According to r2SCAN+D3(BJ), tetragonal CHN in I4mm, #107 (under an applied pressure of 4.5 GPa) has a calculated smallest direct gap of 6.163 eV.
According to optB88-vdW, MgSSeZn in R3m, #160 (+1.5% (10-10) biaxial strain) has a calculated smallest direct gap of 1.445 eV.
According to HSE06 hybrid DFT, Al3N2P in Imm2, #44 (+1.6% (001) biaxial strain) has a calculated smallest direct gap of 0.645 eV.
At the r2SCAN+SOC level, As4Ca3Cu2Mg2 in P-3m1, #164 shows a calculated smallest direct gap of 1.036 eV.
According to HSE06 hybrid DFT, Cl6KNa2Y in R3, #146 has a calculated smallest direct gap of 6.960 eV.
At the PBE0 level, Al3As5B2 in Imm2, #44 shows a calculated smallest direct gap of 2.202 eV.
According to r2SCAN meta-GGA, Cu2GaInTe4 in I-4, #82 (+0.75% (110) biaxial strain) has a calculated smallest direct gap of 0.513 eV. Measurements on Cu2GaInTe4 (alloy, I-42d) find a band gap of 1.27 eV (film, optical absorption).
At the GGA-PBEsol level, Ge3HfMg4O12 in P-1, #2 shows a calculated smallest direct gap of 3.303 eV.
At the TASK level, Ca4SSe7Si2 in Pm, #6 (+1.6% (100) biaxial strain) shows a calculated smallest direct gap of 3.700 eV.
At the evGW0@r2SCAN level, Al3NAs2 in I-4m2 (+4.5% biaxial strain in the (001) plane) shows a calculated smallest direct gap of 1.850 eV.
At the RS-DDH level, Cu2GaO4Sc in P-3m1, #164 (+0.75% (0001) biaxial strain) shows a calculated smallest direct gap of 3.528 eV.
According to HSE06 hybrid DFT, AlAs3GaIn2P in Cm, #8 has a calculated smallest direct gap of 1.275 eV.
At the DFT-LDA level, YP5 in P21/m (+1.6% uniaxial strain along [010], other dimensions held) (remark: doubtful: the gap is so narrow that the bands may be crossed or inverted) shows a calculated smallest direct gap of 0.669 eV.
According to HSE06 hybrid DFT, Se3Y2 in C2/m, #12 (+3% (001) biaxial strain) has a calculated smallest direct gap of 2.477 eV, an energy relative to the unstrained cell of 13.64 meV/atom and a mean in-plane stress, positive in tension of 2.412 GPa.
According to DFT-LDA, Mg3N2 in R-3c, #167 (+1% strain applied along the [0001] axis) has a calculated smallest direct gap of 1.361 eV. Experimentally, unstrained Mg3N2 (anti-bixbyite, Ia-3) has a band gap of 2.8 eV.
At the GLLB-SC level, C4Si3Ti in P-4m2, #115 shows a calculated smallest direct gap of 2.339 eV.
At the N12-SX level, GeSi2 in Imma, #74 shows a calculated smallest direct gap of 1.706 eV.
According to TASK, O6PtSrW in P312, #149 has a calculated smallest direct gap of 2.554 eV.
According to HISS+SOC, CuHg2GaSe4 in I-4 (+2.25% shear strain between [110] and [001]) has a calculated smallest direct gap of 0.829 eV, an energy relative to the unstrained cell of 1.458 meV/atom and a shear stress of 0.834 GPa.
According to MS1, ordered Mg0.4Cd0.6S in R3m, #160 (+0.75% (0001) biaxial strain) has a calculated smallest direct gap of 2.172 eV.
At the HSE06 hybrid DFT level, AlB2P2Sb in P3m1, #156 shows a calculated smallest direct gap of 1.355 eV, a hole mass (harmonic mean over directions) of 0.283 m_e, a shear modulus (Hill average) of 82.34 GPa, a Young's modulus (Hill average) of 198.2 GPa, an elastic constant C11 of 222.6 GPa and an elastic constant C12 of 51.32 GPa.
According to r2SCANh, Ge7STe6 in R-3m, #166 has a calculated smallest direct gap of 0.413 eV.
At the WC level, MgO6SnTe in P312, #149 shows a calculated smallest direct gap of 2.363 eV.
At the LC-ωPBE level, ZnSiP2 in P-4m2 shows a calculated smallest direct gap of 6.137 eV. Experimentally, ZnSiP2 (I-42d) has a smallest direct gap of 2.96 eV (300 K, electroreflectance).